Simulation summary

Crystal & Space group & Case & experimental value & Functional & Remark & Result \\
\hline
NaSn2(PO4)3 & R-3c & - & - & DFT-r2SCAN & has imaginary modes; without LO-TO splitting & ω$_{max}$(Γ) 1219 1/cm \\
MgRhIr2 & Imm2 & - & - & PBEsol + spin-orbit coupling & - & unscreened plasma energy ħω_pl 5.1 eV; v$_{F}$,rms 0.53 ×10⁶ m/s; ω$_{log}$ 18 meV; Allen–Dynes root-mean-square phonon frequency ω$_{2}$ 19 meV; product λ⟨ω²⟩ of electron-phonon coupling strength and mean-square phonon energy 93 meV²; phonon energy at which the cumulative electron-phonon coupling λ(ω) reaches half its total 17 meV \\
Ag5PTe2S4 & Amm2 & electrons & - & r²SCAN + spin-orbit coupling & The undoped crystal's own electrons and holes change the coefficient by 10 μV/K or more up to 10²⁰ per cm³ at 300 K, up to 10²⁰ at 600 K and up to 10²⁰ at 900 K, and the second set's often at heavier doping and lower temperature too. Those values hang on the overlap, and on giving electrons and holes the same relaxation time. r2SCAN can close a real gap. HSE06 gives these bands a gap of 0.16 eV & maximum S²σ/τ at 300 K 30 ×10¹⁰ W/(m K² s); maximum S²σ/τ at 600 K 38 ×10¹⁰ W/(m K² s); maximum S²σ/τ at 900 K 28 ×10¹⁰ W/(m K² s) \\
LiSi2B & P42/nmc & - & - & DFT-r2SCAN & - & strongest infrared line wavenumber 618 1/cm; band strength A of the most intense IR absorption 494 km/mol; IR intensity summed over all modes 2180 km/mol; highest LO frequency of the IR-active modes 692 1/cm \\
Ta$_{2}$NiZn$_{2}$O$_{8}$ & C2/c & - & - & DFT-HSE06 & - & ion-clamped dielectric constant 4.28; refractive index n 2.07; linear birefringence 0.065; reflectance R (hν < E$_{g}$) 0.121; electronic polarizability α$_{e}$ 18.0 Å³ per formula unit \\
Lu$_{2}$O$_{4}$ & C2/m & temp. 300 K & - & DFT-r2SCAN & - & κ$_{lat}$ (a axis) 22 W/(m K); b-direction phonon thermal conductivity k$_{ph}$ 22 W/(m K); lattice thermal conductivity κ$_{l}$ in the c direction 18 W/(m K) \\
CuBa$_{2}$O$_{3}$ & Immm & temp. 600 K & - & DFT-r2SCAN & - & median MFP of heat-carrying phonons 12 nm; median group velocity of heat-carrying phonons 2.5 km s⁻¹; median τ$_{ph}$ (heat carriers) 4.5 ps \\
CsCl-type SrTe & Pm-3m & - & - & r²SCAN+rVV10 and r²SCAN & - & average LO phonon energy 19 meV \\
alpha-Ta2C & P-3m1 & - & - & HSE06 + spin-orbit coupling & - & intrinsic σ/τ at 300 K 140 ×10¹⁸ per Ω m s; intrinsic σ/τ at 600 K 150 ×10¹⁸ per Ω m s; intrinsic σ/τ at 900 K 160 ×10¹⁸ per Ω m s \\
Ni4GeSi3 & P21/m & at 600 K & - & DFT-r2SCAN & - & median MFP of heat-carrying phonons 18 nm; median group velocity of heat-carrying phonons 3.6 km s⁻¹; median τ$_{ph}$ (heat carriers) 4.2 ps \\
Cs2Sn3Sb2S10 & P21/c & - & - & r²SCAN+rVV10 & - & phonon contribution to the Helmholtz free energy (T = 50 K) 32 meV atom⁻¹; phonon contribution to the Helmholtz free energy (T = 100 K) 26 meV atom⁻¹; phonon contribution to the Helmholtz free energy (T = 200 K) 4 meV atom⁻¹; phonon contribution to the Helmholtz free energy (T = 298 K) -29 meV atom⁻¹; phonon contribution to the Helmholtz free energy (T = 600 K) -171 meV atom⁻¹; phonon contribution to the Helmholtz free energy (T = 1000 K) -419 meV atom⁻¹ \\
Na2Pt(OH)6 & P-3 & - & volume = 9.33 Å³/atom (diffraction) & r²SCAN+rVV10 & - & cell volume per atom 9 Å³/atom \\
SrRb$_{2}$P$_{2}$O$_{7}$ & C2/c & - & - & DFT-r2SCAN & without LO-TO splitting & ω$_{max}$(Γ) 1138 1/cm \\
Ga$_{3}$Pd$_{2}$La & P6/mmm & - & - & DFT-r2SCAN & - & unscreened plasma energy ħω_pl 5.7 eV; v$_{F}$,rms 0.78 ×10⁶ m/s; N(E$_{F}$) for both spins 0.37 per eV per atom; electron-phonon interaction constant λ$_{el}$-ph 0.53; electron-phonon coupling parameter for transport 0.54; phonon energy at which the cumulative transport electron-phonon coupling reaches half its total 11 meV \\
AcOBr & P4/nmm & - & volume = 22.62 Å³/atom (diffraction) & DFT-r2SCAN & - & cell volume per atom 24 Å³/atom \\
SnBa$_{3}$P$_{3}$ & P2$_{1}$/c & - & - & HSE06 + spin-orbit coupling & - & undoped Seebeck coefficient at 900 K 333 μV K⁻¹ \\
Ca$_{3}$C$_{3}$Se & P$\bar{6}$m2 & - & - & DFT-r2SCAN & - & rms atomic displacement of calcium per Cartesian direction at 298 K 0.107 Å; rms atomic displacement of carbon per Cartesian direction at 298 K 0.107 Å; rms atomic displacement of selenium per Cartesian direction at 298 K 0.093 Å \\
monoclinic Mo$_{3}$Gd$_{2}$O$_{12}$ & - & - & Mo3Gd2O12 (Pba2): static permittivity = 10 (298 K, constant stress (free)) & r²SCAN and HSE06 & - & static dielectric constant ε$_{0}$ 12 \\
IrMnZnO$_{6}$ & P$\bar{3}$1c & - & - & DFT-HSE06 & - & ion-clamped dielectric constant 9.11; refractive index n 3.02; linear birefringence 0.823; reflectance R (hν < E$_{g}$) 0.252; electronic polarizability α$_{e}$ 16.3 Å³ per formula unit \\
2H-MoTe$_{2}$ & P6$_{3}$/mmc & - & - & DFT-r2SCAN & - & temperature coefficient of the conduction band edge at 300 K (fixed lattice) -0.18 meV/K; fixed-lattice zero-point renormalisation of the conduction band edge -21 meV; electron–phonon renormalisation of the conduction band minimum at 300 K with fixed lattice parameters -59 meV \\
Ni2In-type SrF$_{2}$ & - & holes in the valence band & - & HSE06 + spin-orbit coupling & - & thermoelectric power at 600 K and a carrier density of 1e+18 cm⁻³ 794 μV K⁻¹; thermoelectric power at 600 K and a carrier density of 1e+19 cm⁻³ 596 μV K⁻¹; thermoelectric power at 600 K and a carrier density of 1e+20 cm⁻³ 399 μV K⁻¹; thermoelectric power at 600 K and a carrier density of 1e+21 cm⁻³ 211 μV K⁻¹ \\
NiTaO4 & I41md & - & - & r²SCAN+U and HSE06 & - & static dielectric constant ε$_{0}$ 29 \\
WScN$_{3}$ & P2$_{1}$/m & temp. 300 K & - & DFT-r2SCAN & - & lattice thermal conductivity along the a axis within a single 100 nm grain 5.5 W/(m K); b-axis lattice thermal conductivity of a single 100 nm grain 13 W/(m K); single-grain lattice thermal conductivity κ$_{l}$ (c axis, 100 nm grain) 3.7 W/(m K) \\
Cr$_{2}$Ti & Fd$\bar{3}$m & - & - & DFT-r2SCAN & - & electron-phonon interaction constant λ$_{el}$-ph 0.24; proportion of the total e-ph coupling strength λ carried by the three lowest-lying branches 19 %; critical temperature for superconductivity 0.00 K; anisotropic T$_{c}$ 0.00 K; γ (with electron-phonon mass enhancement) 4.0 mJ/(K² mol of formula units); N(E$_{F}$) for both spins 0.46 per eV per atom \\
Al$_{2}$CuO$_{4}$ & I4$_{1}$/amd & temp. 600 K & - & DFT-r2SCAN & - & third-order anharmonic force in classically sampled thermal configurations as a percent of the harmonic force 19; 100 × τ$_{4ph}$⁻¹/τ$_{total}$⁻¹ for heat-carrying modes 16; coherence contribution to lattice thermal conductivity in percent 32 \\
BaWO4 & Cmcm & holes & - & r²SCAN + spin-orbit coupling & - & thermoelectric power at 900 K and a carrier density of 1e+18 cm⁻³ 883 μV K⁻¹; thermoelectric power at 900 K and a carrier density of 1e+19 cm⁻³ 684 μV K⁻¹; thermoelectric power at 900 K and a carrier density of 1e+20 cm⁻³ 486 μV K⁻¹; thermoelectric power at 900 K and a carrier density of 1e+21 cm⁻³ 288 μV K⁻¹ \\
Fe-langasite NbFe$_{3}$Ba$_{3}$Si$_{2}$O$_{14}$ & - & temp. 600 K & - & r²SCAN+U & - & phonon frequency below which 50% of the heat is carried for a grain size of 100 nm 49 1/cm; phonon frequency below which 90% of the heat is carried for a grain size of 100 nm 298 1/cm \\
TiMg$_{2}$SiN$_{4}$ & Pmn2$_{1}$ & temp. 300 K & - & DFT-r2SCAN & - & phonon frequency below which 50% of the heat is carried for a grain size of 100 nm 157 1/cm; phonon frequency below which 90% of the heat is carried for a grain size of 100 nm 325 1/cm \\
Cu$_{3}$Te$_{2}$O$_{6}$Br$_{2}$ & C2/m & - & volume = 17.61 Å³/atom (diffraction) & r²SCAN+rVV10 & - & cell volume per atom 17 Å³/atom \\
CoAs$_{2}$O$_{6}$ & P$\bar{3}$1m & - & - & r²SCAN+U & - & pressure shift rate of the highest-frequency vibrational mode 3.9 cm-1/GPa; mode Grüneisen parameter γ(ω$_{max}$) 0.82; minimum Grüneisen coefficient of vibrational modes with wavenumbers of at least 50 cm-1 0.2; elastic bulk modulus 157 GPa \\
SnGa$_{2}$O$_{4}$ & Ama2 & - & - & DFT-r2SCAN & signs depend on the cell's orientation & r51 Pockels coefficient 7.63 pm/V; r42 Pockels coefficient 2.62 pm/V; r33 Pockels coefficient 2.30 pm/V; r13 Pockels coefficient 2.16 pm/V; r23 Pockels coefficient 1.72 pm/V \\
KGe$_{3}$As$_{3}$ & Pnma & temp. 300 K & - & r²SCAN+rVV10 & - & phonon frequency below which 50% of the heat is carried for a grain size of 100 nm 55 1/cm; phonon frequency below which 90% of the heat is carried for a grain size of 100 nm 119 1/cm \\